We ran DFT-PBEsol on MoNbTi2O8 (space group C2/m) (-3% biaxial strain in the (010) plane) and found that its atomic volume is 11 Å3/atom. We ran PET-OMat-S (machine-learned potential) on zinc-blende iron mononitride (uniaxial strain ∥ [110]: -0.8%) and found that its atomic volume is 9 Å3/atom. Measurements on unstrained FeN (F-43m) find a volume of 9.99 Å³/atom (diffraction). When hcp lanthanum (+0.8% (0001) biaxial strain) is calculated with DFT-r2SCAN, the atomic volume is 38 Å3/atom. In experiments on unstrained La (Fm-3m), the volume is 37.03 Å³/atom (diffraction). When orthorhombic C1 Ge1 Si1 Sn1 (space group Pmn21) (uniaxial strain ∥ [100]: -3%) is calculated with DFT-PBEsol, the atomic volume is 16 Å3/atom. We ran PET-MAD-S 1.6 (machine-learned potential) on monoclinic Al1 Ga2 N4 Y1 (space group Pm) and found that its atomic volume is 13 Å3/atom. We ran DFT-r2SCAN on trigonal Al1 Ga3 In2 N6 (space group P3m1) and found that its atomic volume is 13 Å3/atom. We ran DFT-PBE on Co (space group Fm-3m) (remark: doubtful) and found that its atomic volume is 10 Å3/atom. In experiments on it, the volume is 11.17 Å³/atom (diffraction). When rhombohedral Cd1 Cs2 O6 S2 (space group R-3m) (P = 3 GPa) is calculated with DFT (LDA), the atomic volume is 16 Å3/atom. When trigonal ordered SrBr0.5I1.5 (space group P3m1) is calculated with PBE+D3(BJ), the atomic volume is 42 Å3/atom. When orthorhombic B2 Co1 Ni3 (space group Fmm2) is calculated with PET-OMat-S (machine-learned potential), the atomic volume is 9 Å3/atom. When InN (indium nitride) is calculated with DFT-PBE, the atomic volume is 16 Å3/atom. Experiment gives InN (P63mc) a volume of 15.39 Å³/atom (diffraction). When trigonal Al1 Ga1 In2 N4 (space group P3m1) is calculated with GFN1-xTB (tight binding), the atomic volume is 15 Å3/atom. We ran DFT-PBEsol on MgS (space group P63mc) and found that its atomic volume is 23 Å3/atom. In experiments on MgS (Fm-3m), the volume is 17.61 Å³/atom (diffraction). We ran MACE-MPA-0+D3(BJ) (machine-learned potential) on orthorhombic ordered InP0.5As0.5 (space group Fdd2) and found that its atomic volume is 27 Å3/atom. We ran MACE-MPA-0 (machine-learned potential) on rhombohedral Al1 N4 Sc1 Y2 (space group R-3m) and found that its atomic volume is 12 Å3/atom. We ran PBE+D3 on monoclinic Ca1 Cl4 Mg1 (space group C2/m) (uniaxial strain ∥ [010]: +2%) and found that its atomic volume is 25 Å3/atom. When trigonal Au6 Cs4 S5 (space group P31m) (+3% (0001) biaxial strain) is calculated with DFT-PBEsol, the atomic volume is 33 Å3/atom. As measured, unstrained Au6 Cs4 S5 (P31m) has a volume of 32.04 Å³/atom (diffraction). When tetragonal ordered HgS0.75Te0.25 (space group I-42m) (-1.2% (001) biaxial strain) is calculated with Stillinger-Weber (force field), the atomic volume is 27 Å3/atom. When W3Mo2N5 (space group Amm2) (-0.8% biaxial strain in the (100) plane) is calculated with DFT-PBEsol, the atomic volume is 10 Å3/atom. When orthorhombic Ge2 Si2 Ta1 Ti3 (space group Pmmm) is calculated with DFT-PBE, the atomic volume is 16 Å3/atom. When delta2-molybdenum mononitride is calculated with PET-OMAD-S (machine-learned potential), the atomic volume is 10 Å3/atom. Experiment gives MoN (P63mc) a volume of 10.01 Å³/atom (diffraction). We ran PBE+U on orthorhombic Cd1 F6 K1 Ni1 (space group Imma) and found that its atomic volume is 15 Å3/atom. We ran GFN1-xTB (tight binding) on monoclinic ordered MoS1.75Se0.25 (space group Pm) (uniaxial strain ∥ [010]: +1.5%) (remark: doubtful: it relaxed to a cell whose proportions differ from the given one's by over 8%) and found that its atomic volume is 18 Å3/atom. We ran SevenNet-l3i5 (machine-learned potential) on AgAl3 (space group C2/m) (-0.8% biaxial strain in the (001) plane) and found that its atomic volume is 17 Å3/atom.